crystal  symmetry  case  functional  result  experiment
Hf2TaZrS8  P3m1  -  rVV10  lowest zone-centre optic mode frequency (negative when imaginary) 17.30 1/cm  -
C₁₂H₈AuN₅O₃  No. 5  under biaxial strain of +1.5% in the (001) plane, other dimensions fixed  HSE06+D3(BJ)  electron effective mass m* 3.21 mₑ  -
CuNbO₃ (copper niobium oxide)  No. 148  -  PET-OMat-S (machine-learned potential)  volume 11.8 Å³/atom  CuNbO3 (C2/m): volume 13.54 Å³/atom (diffraction)
Mg₂Si₂SbPAs₂  No. 5  -  PET-OMAD-S (machine-learned potential)  volume 24.0 Å³/atom  -